Calculated properties

LDA predicts that wurtzite SeZn ((0001) in-plane biaxial strain of +1.5%, no out-of-plane cell relaxation) has a harmonic average of the effective mass of holes over crystal directions of 0.208 mₑ. Measurements on unstrained SeZn (phase not stated) find a hole mass of 0.6 m_e (300 K, zincblende and wurtzite not distinguished).
GGA-PBE predicts that FeNi [No. 8] has a V/N of 11.3 Å³ per atom. In experiments on FeNi (P4/mmm), the volume is 11.49 Å³/atom (diffraction).
GGA-PBE predicts that C5Si3Zr2 [No. 160] has a V/N of 12.9 Å³ per atom.
GGA-PBEsol gives Cu2GaO4Sc [No. 164] (P = 3 GPa) a frequency of the lowest Γ-point optical mode (negative values denote imaginary frequencies) of 40.37 1/cm, an average ε∞ of 6.107 and a n∞ (orientational average) of 2.471.
GGA-PBEsol predicts that Au2Mn [No. 139] has a frequency of the lowest Γ-point optical mode (negative values denote imaginary frequencies) of 115.5 1/cm.
GGA-PBEsol gives CoRh [No. 166] (+0.8% axial strain in the [0001] direction) an average lateral strain of -0.138 %.
GGA-PBEsol gives AgLi2 [No. 191] (at the lattice parameters of Li2Pd) a frequency of the lowest Γ-point optical mode (negative values denote imaginary frequencies) of -88.62 1/cm.
GGA-PBE predicts that Ni4MgGe [P-6m2] (at 10 GPa) has an average DOS within approximately ±0.2 eV of the Fermi level of 0.594 states/eV per atom.
RPBE predicts that an atomically thin sheet of ordered ScPSe0.5S1.5Te (remark: doubtful) has an E_vac − E_CBM of 4.98 eV.
WC gives CuPdSn2 [No. 58] (remark: without LO-TO splitting) a highest Γ-point phonon frequency of 231 1/cm.
GLLB-SC gives rutile O2Sn a calculated minimum direct energy gap of 3.023 eV. Experiment gives it a band gap of 3.62 eV (300 K).
SevenNet-l3i5 (machine-learned potential) predicts that O8Si3Zr [No. 8] has a ΔHf of -2.55 eV per atom.
GGA-PBEsol predicts that CsAgF3 perovskite [I4/mcm] (+4.5% biaxial strain in the (001) plane, other dimensions held) has a calculated energy band gap of 0.00 eV.
GGA-PBE gives CrN3NbTi [No. 156] (-3% biaxial strain parallel to (0001)) (remark: doubtful) a net spin moment of 0.36 μB per atom.
GGA-PBEsol gives ordered Sc0.5Ga0.5N [No. 164] a ΔHf of -1.11 eV per atom.
GGA-PBE predicts that Hf3N7Zr4 [No. 71] (at the lattice parameters of Hf3Ti4N7) has an average nearest-neighbour interatomic distance of 2.177 Å and a mean Zr-site bond distance (CN = 6) of 2.211 Å.
PET-MAD-S 1.6 (machine-learned potential) gives Ca2Ge3Pb3 [No. 115] a V/N of 25.0 Å³ per atom.
r2SCAN+rVV10 gives PbS2Sn [No. 156] a crystallographic density Dx of 5.170 g/cm^3, an average nearest-neighbour interatomic distance of 2.742 Å, an a of 4.915 Å, a unit-cell parameter c of 5.988 Å and a mean Sn-site bond distance (CN = 4) of 2.789 Å. Experimentally, PbS2Sn (teallite, Pnma) has a density of 6.4 g/cm³.
GGA-PBEsol gives AsB2N [No. 115] (-1% biaxial strain parallel to (110)) (remark: doubtful: differences from other cells or methods may come from unequal k-meshes, smearings or other settings; without LO-TO splitting) a highest Γ-point phonon frequency of 841 1/cm.
PET-OMat-S (machine-learned potential) gives antifluorite GeMg2 [No. 225] a V/N of 22.0 Å³ per atom.
GGA-PBEsol gives AlGaInP3 [No. 156] a crystallographic density Dx of 3.853 g/cm^3, an average nearest-neighbour interatomic distance of 2.389 Å, an a of 3.940 Å, a unit-cell parameter c of 19.52 Å and a mean P-site bond distance (CN = 4) of 2.424 Å.
GGA-PBE gives C3Co4Lu2Mn3 [No. 191] a ΔHf of -0.11 eV per atom.
vdW-DF-cx gives a sheet of Fe2AsCl a net spin moment of 1.18 μB per atom.
SevenNet-0 (machine-learned potential) gives C4HfTi2W [No. 12] (+3.6% [100]/[010] shear strain) an E_strained − E_unstrained of 6.533 meV/atom and a shearing stress of 5.469 GPa.